DFT results

Q: What does HSE06 give for rhombohedral In2AlGa2Sb5 (R3m)?
A: The average volume per atom is 31.4 Å³/atom.

Q: What does r²SCAN give for ZrV2Mo3 (P2/m)?
A: The density of states within about 0.4 eV of the Fermi energy is 0.989 states/eV per atom and the highest Γ-point phonon frequency of the simulation cell is 272.3 1/cm.

Task: estimate the r²SCAN result for trigonal Co2CaO6 (P-31m) (on the lattice of CaIr2O6).
Answer: density of states within about 0.2 eV of the Fermi energy 0.589 states/eV per atom, spin polarization around the Fermi energy -100 % and largest atomic spin magnetic moment 1.156 Bohr magnetons

Task: estimate the SCAN result for cubic AgPt4La (F-43m) (remark: doubtful: it includes the strain energy of another functional's geometry).
Answer: E_f -0.85 eV/atom

Q: What does PET-OMAD-S (machine-learned potential) give for hexagonal LiCsTe (P-6m2)?
A: The bulk modulus B_0 is 18 GPa.

Task: estimate the GLLB-SC result for trigonal SnCaF6 (P312) (at 4 GPa).
Answer: theoretical lowest direct band-gap energy E_dir 10.28 eV

Q: What does HISS give for orthorhombic AuSr2 (Pnnm)?
A: The average volume per atom is 43.0 Å³/atom.

Q: What does PBEsol give for tetragonal ordered TaIn0.5Al0.5 (I-4m2)?
A: The bulk resistivity at room temperature is 35.4 μΩ·cm.

Q: What does rVV10 give for InGa3Se4I4 (P1)?
A: The conduction-band effective mass is 0.20 m_0.

Q: What does PBEsol give for cubic Ag3AsSe4 (P-43m) (-2.4% biaxial strain in the (111) plane, other dimensions held)?
A: The strain energy is 12.02 meV per atom and the average in-plane normal stress (+ tensile, − compressive) is -3.368 GPa.

Task: estimate the BLYP result for hexagonal Y4C2SbAs (P-6m2).
Answer: average volume per atom 22.2 Å³/atom

Q: What does PBEsol give for trigonal MgCa2Te3 (P-3m1)?
A: The average volume per atom is 29.3 Å³/atom.

Q: What does HSE06 give for monoclinic InAuSe4 (C2/m) (remark: doubtful: it relaxed to a cell whose proportions differ from the given one's by over 8%)?
A: The theoretical band-gap energy is 0.00 eV.

Task: estimate the LDA result for monoclinic InCl2Br (C2/m) (+4.5% shear strain between [010] and [001]).
Answer: strain energy 1.603 meV per atom and τ 0.428 GPa

Task: estimate the r²SCAN result for L21 AlRu2Nb (+0.5% biaxial strain in the (001) plane).
Answer: average volume per atom 14.7 Å³/atom
Measurements on unstrained AlRu2Nb (Fm-3m) find a volume of 14.43 Å³/atom (diffraction).

Q: What does PBEsol give for BeCd2HgTe4 (I-42m)?
A: The polycrystalline shear wave velocity is 1.691 km/s and the Debye temperature derived from elastic moduli is 180.3 K.

Task: estimate the r²SCAN result for tetragonal HfCa2S4 (I4/mmm).
Answer: E_onset (α = 10 μm⁻¹) 2.377 eV, reflectivity at 589 nm 26.98 %, RI at 589 nm 3.154, k (589 nm) 0.146, RI at 193 nm 1.921 and k (193 nm) 1.267

Task: estimate the GW (G0W0@HSE06) result for monoclinic AlCsSe2 (C2/c).
Answer: theoretical lowest direct band-gap energy E_dir 4.778 eV

Q: What does PBEsol give for tetragonal InVHf2 (P4/mmm)?
A: The Debye temperature derived from elastic moduli is 258.9 K.

Q: What does PBEsol+DMFT give for CrB-type niobium monoboride?
A: The largest long-lived d-shell local moment in the paramagnetic state is 0.055 Bohr magnetons, the largest instantaneous d-shell moment m_inst is 1.683 Bohr magnetons and the quasiparticle mass enhancement 1/Z is 1.070.

Q: What does r²SCAN give for In2SbTe (P4/mmm)?
A: The E_f is -0.25 eV/atom.

Q: What does rMS-RPBEl give for orthorhombic Ta2TiC2 (Immm)?
A: The density of states within about 0.4 eV of the Fermi energy is 0.446 states/eV per atom.

Q: What does PBEsol give for BaAgP (I41md)?
A: The average volume per atom is 25.0 Å³/atom.
As measured, BaAgP (P63/mmc) has a volume of 25.76 Å³/atom (diffraction).

Q: What does mBJ give for rhombohedral ZnHg3STe3 (R3m)?
A: The conduction-band effective mass is 0.07 m_0.

Task: estimate the PET-OMAD-S (machine-learned potential) result for magnesite (magnesium carbonate) (at 10 GPa).
Answer: C44 73.53 GPa, Voigt-Reuss-Hill Poisson ratio ν_VRH 0.272, polycrystalline longitudinal sound velocity 9.142 km/s, polycrystalline shear wave velocity 5.120 km/s and Debye temperature derived from elastic moduli 827.8 K
In experiments on MgCO3 (R-3c) at ambient pressure, the C44 is 54.8 GPa (ultrasonic) and the Debye temperature is 746.8 K (single crystal, 298 K, from elastic constants, Hill average from single-crystal elastic constants, ultrasonic pulse). In experiments on MgCO3 (calcite type, R-3c) at ambient pressure, the Poisson's ratio is 0.251 (298 K, Hill average of single-crystal stiffnesses, ultrasonic pulse) and the longitudinal speed of sound is 8.241 km/s (298 K, Hill average of single-crystal stiffnesses, ultrasonic pulse). In experiments on MgCO3 (magnesite, R-3c) at ambient pressure, the transverse speed of sound is 4.75 km/s.

Q: What does PET-OMat-S (machine-learned potential) give for δ-tungsten mononitride (+1.8% shear strain between [1-100] and [11-20]) (remark: without LO-TO splitting)?
A: The highest Γ-point phonon frequency is 394 1/cm.

Q: What does TPSSh give for LaAgO2 (P63/mmc)?
A: The theoretical lowest direct band-gap energy E_dir is 3.961 eV.

Q: What does r²SCAN give for zinc-blende gallium(III) arsenide (F-43m)?
A: The isotropic average of the lattice thermal conductivity tensor at 300 K is 43.69 W m⁻¹ K⁻¹ and the isotropic average of the lattice thermal conductivity tensor at 300 K in the absence of isotopic disorder is 44.84 W m⁻¹ K⁻¹.
As measured, GaAs (F-43m) has a thermal conductivity of 0.46 W/(cm K) (300 K).

Q: What does PBEsol give for orthorhombic Cu2Mg2AsP (Imma)?
A: The bulk modulus B_0 is 91 GPa.

Task: estimate the PET-MAD-S 1.6 (machine-learned potential) result for tetragonal GaNaSe2 (I-42d).
Answer: lowest q = 0 optical phonon frequency ν_opt (minus sign if imaginary) 55.53 1/cm

Task: estimate the r²SCAN result for monoclinic Al2CuPtIr2 (C2).
Answer: E_f -0.53 eV/atom

Q: What does PBEsol give for orthorhombic BeCsBr3 (Cmc21)?
A: The conduction-band effective mass is 0.34 m_0.